Formula & Symmetry & Case & Method & Remark & net magnetization [μB per atom] & observed \\
\hline
CoC4N2H4Cl2 & Cmmm & - & HISS & - & 0.08 & - \\
Cu5FeZr6 & #71 & in the Zr6FeCd5 lattice & GGA-PBEsol & - & 0.09 & - \\
LuCe3Te2SeS & #6 & - & GGA-PBEsol & - & 0.34 & - \\
Ni9ScMg2 & #166 & biaxial ε∥ = +2%, (0001) plane & GGA-PBEsol & - & 0.15 & - \\
CoFe2Ge & #216 & uniaxial [001] strain of +1% & r²SCAN & - & 1.46 & unstrained CoFe2Ge (F-43m): saturation moment per atom 1.35 μB (polycrystal, 5 K, SQUID magnetometry at 5 T) \\
nickel pyrovanadate (Ni2V2O7) & #15 & - & WC & not the ground state & 0.36 & - \\
Mn5SeTe4 & I-4m2 & spins ferromagnetic & DFT-LDA & - & 2.34 & - \\
Ir3PuB2 & #191 & biaxial ε∥ = +1.6%, (0001) plane & GGA-PBEsol & - & 0.86 & - \\
W2CoPt9 & P4/mmm & - & HISS & - & 0.05 & - \\
Ag7Co & #225 & - & rVV10 & not the ground state & 0.23 & - \\
Co2FeMnGe2 & #26 & - & GGA-PBEsol & - & 0.99 & - \\
CoIrZr2 & #166 & in the Ti2IrCo lattice & GGA-PBEsol & - & 0.00 & - \\